In the lab, TlInTe2 (I4/mcm) shows a volume of 32.28 Å³/atom (diffraction). At the DFT-PBEsol level, tetragonal thallium indium telluride (I4/mcm, #140) shows a volume of 31.5 Å^3/atom. At the DFT-PBE level, scandium ruthenium nickel carbide (Sc2Ru3Ni3C2) (P-4m2, #115) shows a volume of 12.6 Å^3/atom.